vdW-DF3-opt1 run on rutile NbO₂ finished: mean atomic volume = 11.8 Å³/atom; vs lab value: NbO2 (I41/a): volume 11.59 Å³/atom (diffraction)
r2SCAN run on hexagonal tin lead telluride (SnPbTe₂) (P-6m2), 2 + 2 superlattice finished: mean atomic volume = 34.2 Å³/atom